Task: estimate the BEEF-vdW result for smithsonite (zinc carbonate) (#167).
Answer: elastic constant C33 134 GPa, elastic constant C44 33.0 GPa and elastic constant C66 57.6 GPa

Measurements on AgGaO2 (β, cristobalite structure, Pna21) find a band gap of 2.18 eV.
Task: estimate the r2SCANh result for α-silver gallium oxide.
Answer: calculated least direct gap 3.23 eV

Measurements on CdCr2O4 (Fd-3m) find a volume of 11.34 Å³/atom (diffraction).
Q: What does r2SCAN+D3 give for spinel CdCr2O4 (Fd-3m)?
A: The volume is 11 Å³ per atom.

Task: estimate the revTPSS result for thiospinel zinc thiochromite.
Answer: spin moment of Cr 2.62 μB

Experiment gives FeSO4·H2O (C2/c) a volume of 10.12 Å³/atom (diffraction).
Q: What does rVV10 give for szomolnokite (FeSO4·H2O)?
A: The volume is 10 Å³ per atom.

As measured, YMnO3 (P63cm) has a volume of 12.52 Å³/atom (200 K, diffraction).
Q: What does vdW-DF2 give for hexagonal yttrium manganite (#185)?
A: The volume is 13 Å³ per atom.

Task: estimate the optB86b-vdW result for hexagonal Mn5Si3 (#193).
Answer: magnetic moment 0.2 μB per atom

Q: What does vdW-DF2 give for AlB2-type magnesium diboride (#191)?
A: The elastic constant C33 is 263 GPa, the elastic constant C44 is 55.6 GPa and the elastic constant C66 is 177 GPa.